crystal & symmetry & system & method & remark & result & measured \\
\hline
BaMgAg$_{2}$V$_{2}$O$_{8}$ & P-3 & - & PET-OMat-S (machine-learned potential) & - & c$_{44}$ 24.66 GPa; isotropic Poisson ratio (VRH) 0.344; polycrystalline longitudinal sound velocity 4.786 km/s; transverse wave speed c$_{T}$ in a polycrystalline solid 2.331 km/s; Debye characteristic temperature from elastic data 321.6 K & - \\
Ba$_{2}$BiBr & R-3m & -3% isotropic strain within the (0001) plane & GLLB-SC & - & calculated smallest direct gap 2.026 eV & - \\
CoAlGe & Pnma & - & vdW-DF-C09 & - & calculated band-gap energy 0.00 eV & - \\
ZnNiO$_{2}$ & Pmmm & - & r2SCAN & - & average volume per atom 9.4 Å^3/atom & - \\
ZnAlSbSe & R3m & - & MACE-MPA-0 (machine-learned potential) & - & softest optical mode frequency at q = 0 (negative if unstable) 46.43 cm-1 & - \\
Ca$_{2}$CrSbO$_{6}$ & C2/m & up-up-down spin configuration & HSE06 & - & maximum site-projected spin moment 2.825 μ_B; energy relative to the ferromagnetically initialized state 2.869 meV per Cr atom & Ca2CrSbO6 (P21/c): ordered moment = 2.6 μB (for Cr, low-temperature neutron powder diffraction) \\
Sr$_{2}$Co$_{2}$In & Immm & non-spin-polarized & HSE06 & - & average volume per atom 23.1 Å^3/atom & - \\
AlNbO4 & P2/c & - & TASK & doubtful & hole eff. mass (directional harmonic avg.) 2.027 m_0 & - \\
Ba2CdS3 & P-3m1 & - & r2SCAN & - & ρ$_{calc}$ 4.745 g/cm3; mean distance to the closest neighbouring atom 3.001 Å; a-axis lattice constant 4.338 Å; c 10.37 Å; ⟨d⟩ from the Cd site to its 6 NNs 2.860 Å & - \\
chlorine (Cl) & Pbca & pressurized to 8 GPa & r²SCAN+rVV10 & - & average volume per atom 19.8 Å^3/atom & Cl (Cmce) at ambient pressure: volume = 28.35 Å³/atom (100 K, diffraction) \\
Li$_{7}$Cu & Pmmm & - & MS-PBEl & - & near-Fermi-level density of states (DOS, window half-width ≈ 0.2 eV) 0.394 states/eV per atom & - \\
CsKAs$_{3}$ & Fmmm & at the lattice parameters of CsKSb$_{3}$ & r2SCAN & - & mean distance to the closest neighbouring atom 2.984 Å; ⟨d⟩ from the As site to its 2 NNs 2.414 Å & - \\
CoNiAl$_{2}$ & Pmma & +1% isotropic strain within the (010) plane & r2SCAN & - & near-Fermi-level density of states (DOS, window half-width ≈ 0.2 eV) 0.509 states/eV per atom; strain energy 1.545 meV per atom; average in-plane normal stress (+ tensile, − compressive) 2.666 GPa & - \\
SrIrNiBiSb & P4/nmm & - & PET-OMat-S (machine-learned potential) & without LO-TO splitting & ω$_{max}$(Γ) 217 cm-1 & - \\
Ta5W & P-3m1 & - & RPA@r²SCAN & - & formation enthalpy -0.01 eV atom⁻¹ & - \\
C$_{30}$H$_{20}$ & P-1 & pressurized to 2 GPa & HSE06+D3 & doubtful & hole eff. mass (directional harmonic avg.) 5.808 m_0 & - \\
TiNiCu4Al2 & Pmmm & +2% biaxial strain in the (010) plane & r2SCAN & - & average volume per atom 13.0 Å^3/atom & - \\
V8Re & I4/mmm & - & MACE-MPA-0 (machine-learned potential) & - & G$_{Hill}$ 52.41 GPa; isotropic Young's modulus in the Voigt–Reuss–Hill (VRH) scheme 145.3 GPa; c$_{11}$ 328.6 GPa; c$_{12}$ 155.0 GPa; c$_{13}$ 150.3 GPa; c$_{33}$ 342.1 GPa & - \\
PtAuPb2 & P-3m1 & - & r2SCAN & doubtful & ρ$_{calc}$ 13.92 g/cm3 & - \\
BaCd$_{2}$P$_{2}$ & P-3m1 & -1.5% isotropic strain within the (11-20) plane & PBEsol & - & softest optical mode frequency at q = 0 (negative if unstable) 69.04 cm-1 & - \\
Ga$_{5}$Al$_{3}$TeSe$_{7}$ & P3m1 & -2.25% isotropic strain within the (0001) plane & r²SCAN+D3(BJ) & doubtful & effective mass of electrons 0.57 m_0 & - \\
InAl$_{5}$P$_{2}$As$_{4}$ & P3m1 & -1% isotropic strain within the (0001) plane & PBEsol+SOC & - & hole eff. mass (directional harmonic avg.) 0.240 m_0 & - \\
VCr2MgB4 & Pmmm & - & r2SCAN & - & Debye characteristic temperature from elastic data 926.6 K & - \\
ZrPtS$_{4}$ & P2/m & -1% isotropic strain within the (100) plane & LDA & - & hole eff. mass (directional harmonic avg.) 0.622 m_0 & - \\